Simulation summary

[r2SCAN+rVV10] SnS (P2/c, No. 13): G = 13 GPa, elastic modulus (E) = 33 GPa; vs observed: SnS (Pnma): shear modulus = 23.1 GPa (at room temperature, from the speeds of sound, on a sintered polycrystal), Young's modulus = 39.6 GPa (ultrasonic pulse echo)
[r2SCAN+rVV10] Ba2SiS4 (Pnma, No. 62): G = 19 GPa, elastic modulus (E) = 49 GPa
[r2SCAN+rVV10] SeS3 (P21, No. 4): G = 5 GPa, elastic modulus (E) = 14 GPa
[r²SCAN] BaSi5PN9 (Cm): G = 112 GPa, elastic modulus (E) = 280 GPa
[r²SCAN] Sc2NCl (P63/mmc, No. 194): G = 76 GPa, elastic modulus (E) = 182 GPa
[r²SCAN] HfNiCu2 (Pmmn): G = 51 GPa, elastic modulus (E) = 140 GPa
[r²SCAN] Zr2CO (P63mc): G = 135 GPa, elastic modulus (E) = 334 GPa
[r2SCAN+U] MoO3 (R3c, No. 161): G = 26 GPa, elastic modulus (E) = 63 GPa
[r2SCAN+rVV10] CoGeSe (P21/c, No. 14): G = 90 GPa, elastic modulus (E) = 220 GPa
[r²SCAN] ScAl2N3 (Immm, No. 71): G = 179 GPa, elastic modulus (E) = 432 GPa
[r2SCAN+rVV10] Cd(OH)F (R3m): G = 13 GPa, elastic modulus (E) = 36 GPa
[r2SCAN+rVV10] Rb2Sc6Te9 (P-62m, No. 189): G = 19 GPa, elastic modulus (E) = 49 GPa
[GGA-PBEsol] CaYAlSi (Amm2, No. 38): G = 41 GPa, elastic modulus (E) = 101 GPa
[GGA-PBEsol] C15 HfW2 (Fd-3m, No. 227): G = 98 GPa, elastic modulus (E) = 258 GPa
[r²SCAN] Ag2CrS2F (P-3m1, No. 164): G = 15 GPa, elastic modulus (E) = 43 GPa
[r2SCAN+rVV10] CsVO2Cl2 (Pnma, No. 62): G = 6 GPa, elastic modulus (E) = 17 GPa
[r²SCAN] ZrCo2Ge2 (I4/mmm, No. 139): G = 83 GPa, elastic modulus (E) = 210 GPa
[r²SCAN] Cu6IrO8 (P2/m, No. 10): G = 25 GPa, elastic modulus (E) = 65 GPa
[r²SCAN] LiSrYMg3N4 (Pc): G = 83 GPa, elastic modulus (E) = 198 GPa
[GGA-PBEsol] NaCaTiNbO6 (R3, No. 146): G = 64 GPa, elastic modulus (E) = 166 GPa
[r²SCAN] Ba2HfTaO6 (Fm-3m, No. 225): G = 99 GPa, elastic modulus (E) = 252 GPa
[r²SCAN] Na3Mg4Au3Sb2O12 (C2/m): G = 57 GPa, elastic modulus (E) = 148 GPa
[r²SCAN] Rb3CaIO6 (R-3c): G = 25 GPa, elastic modulus (E) = 63 GPa
[r²SCAN] Co6B2As (Immm, No. 71): G = 99 GPa, elastic modulus (E) = 259 GPa